We ran SevenNet-l3i5 (machine-learned potential) on NaAgCdSnO4 (I-4, #82) and found that its V/N is 16.8 A^3/atom.
We ran PBEsol on Y3AgO6 (P2/m, #10) and found that its V/N is 13.1 A^3/atom.
When Ba3SrO4 (Pm-3m) is calculated with SevenNet-l3i5 (machine-learned potential), the V/N is 21.1 A^3/atom.
We ran optB88-vdW on Cu2GeO3 (Cc, #9) and found that its V/N is 12.8 A^3/atom.
We ran B1WC on hexagonal GeO2 and found that its V/N is 13.6 A^3/atom. In experiments on it, the volume is 13.54 Å³/atom (298 K, diffraction).
When BaPtSi3 (I4mm, #107) is calculated with r2SCAN, the V/N is 19.7 A^3/atom.
When VCr2 (Fd-3m, #227) is calculated with HISS, the V/N is 11.9 A^3/atom.
We ran LDA on KNaCa2I2Br4 (Amm2, #38) and found that its V/N is 30.8 A^3/atom.
When L12 TiCo3 (Pm-3m, #221) ((110) in-plane biaxial strain of +1.2%) is calculated with MEAM (force field), the V/N is 11.9 A^3/atom. In experiments on unstrained TiCo3 (Pm-3m), the volume is 11.38 Å³/atom (diffraction).
When TaNb3As4 (C2, #5) is calculated with r2SCAN, the V/N is 17.5 A^3/atom.
When CaIrSn (P4/nmm) (at 6 GPa) is calculated with PBEsol, the V/N is 21.0 A^3/atom.
We ran PET-OMAD-S (machine-learned potential) on W2Ru5Ir (Amm2, #38) and found that its V/N is 13.9 A^3/atom.
We ran PBEsol on TiCu2Ga (P63/mmc, #194) and found that its V/N is 13.6 A^3/atom.
When MgRuGa (Pmmm, #47) ((100) in-plane biaxial strain of +0.8%) is calculated with optB88-vdW, the V/N is 18.5 A^3/atom.
When InAlN2 (Pmn21, #31) is calculated with PBEsol, the V/N is 12.7 A^3/atom.
We ran r2SCAN+D3(BJ) on Ga4Se3S (Cm) and found that its V/N is 23.8 A^3/atom.
We ran PET-OMat-S (machine-learned potential) on YAu3P (P4mm, #99) and found that its V/N is 19.9 A^3/atom.
When CoBiTe (Pmn21, #31) is calculated with BEEF-vdW, the V/N is 23.2 A^3/atom.
When MoRh (P4/mmm) is calculated with PBEsol, the V/N is 14.3 A^3/atom.
We ran r2SCAN on Sc3Ni2Cd (P4/mmm, #123) and found that its V/N is 17.6 A^3/atom.
We ran PET-OMat-S+D3(BJ) (machine-learned potential) on Au2AsPSe8 (P1, #1) and found that its V/N is 27.0 A^3/atom.
When Ta8AlGaGe2 (P422, #89) is calculated with HSE06, the V/N is 16.8 A^3/atom.
When Hf2ZnN (P63/mmc, #194) is calculated with PBEsol, the V/N is 15.3 A^3/atom.
When tetragonal ZrO2 (+3% strain applied along the [100] axis) is calculated with r2SCAN, the V/N is 11.4 A^3/atom. In experiments on unstrained ZrO2 (P42/nmc), the volume is 11.16 Å³/atom (diffraction).
When MgCdHg2S4 (I-42m, #121) is calculated with PBEsol, the V/N is 24.4 A^3/atom.
When NiCu7 (Fm-3m, #225) is calculated with r2SCAN, the V/N is 11.3 A^3/atom.
We ran LDA on Ti3TaAl4 (C2/m, #12) and found that its V/N is 15.4 A^3/atom.
When InGa2AlSb4 (P-42m, #111) ((001) in-plane biaxial strain of -1%) is calculated with r2SCAN, the V/N is 30.2 A^3/atom.
We ran HSE06 on Y4Hf3ZrSb4 (C2/m) and found that its V/N is 25.0 A^3/atom.
We ran r2SCAN on Y6Pd2LiHg3 (I4mm, #107) and found that its V/N is 23.9 A^3/atom.
We ran LDA on CaTlSeCl (R3m, #160) and found that its V/N is 27.6 A^3/atom.
When Ge2Sn5Si (Cmm2, #35) ((001) in-plane biaxial strain of +3%) is calculated with GFN1-xTB (tight binding) (remark: doubtful: it relaxed to a cell whose proportions differ from the given one's by over 8%), the V/N is 30.7 A^3/atom.